When Ni12 Si7 Ti2 (space group P3̄, No. 147) is calculated with r2SCAN, the volume is 11.8 Å³ per atom. We ran r2SCAN on ordered Hf₀.₅Zr₀.₅Ag₄ (space group C2/m, No. 12) (+3.6% uniaxial strain along [100]) and found that its longest distance from Zr to its first shell of neighbours is 3.033 Å and its mean transverse strain is -1.199 %. When GdCoPb5 (space group P4/mmm) (+2% biaxial strain in the (001) plane, other dimensions held) is calculated with HISS (remark: doubtful), the spin polarisation near the Fermi level is 5.18 %. In the lab, MgLa (Pm-3m) shows a volume of 31.05 Å³/atom (diffraction). When CsCl-type MgLa is calculated with MACE-MPA-0 (machine-learned potential), the volume is 31.2 Å³ per atom.